Sr4Mn3O8Cl2 (I4/mmm): theory against experiment

Volume: calculated: r²SCAN 14.11 Å³/atom; r2SCAN+U 14.18 Å³/atom; r2SCAN+U+rVV10 13.92 Å³/atom | expt.: 14.16 Å³/atom (diffraction)